DFT results

## Ga₆P₃AsSb₂ (P3m1)
DFT-HSE06 results
theoretical lowest direct bandgap: 0.339 eV

## AuAg₃Se₂ (R3̄c), at the lattice parameters of Na₃AuSe₂
MS-B86bl results
theoretical lowest direct bandgap: 1.280 eV
measured: unstrained AuAg3Se2 (I4132): band gap 0.9 eV (powder, diffuse reflectance)

## HgCd₂MgS₄ (I4̄2m), under biaxial strain of +1% in the (001) plane, other dimensions fixed
B3LYP+SOC results
theoretical lowest direct bandgap: 2.357 eV

## tetragonal barium lead oxide (I4/mcm)
PBE0 results
theoretical lowest direct bandgap: 1.024 eV

## Mg3V2O8 (Cmce)
DFT-HSE06 results
theoretical lowest direct bandgap: 5.108 eV
measured: optical gap 3.85 eV (fundamental absorption boundary, optical absorption)

## HfCd₂O₄ (C2/m), ε_biax = +0.75% in the (001) plane
DFT-HSE06 results
theoretical lowest direct bandgap: 3.213 eV
E(ε) − E(0): 0.466 meV atom⁻¹
⟨σ∥⟩ (tension positive): 0.679 GPa

## ZnLiNaTe₂ (P3m1)
DFT-HSE06 results
theoretical lowest direct bandgap: 1.789 eV

## mercury(II) telluride (Pmmn)
DFT-HSE06 results
theoretical lowest direct bandgap: 0.476 eV
measured: HgTe (F-43m): band gap 0.0 eV (300 K)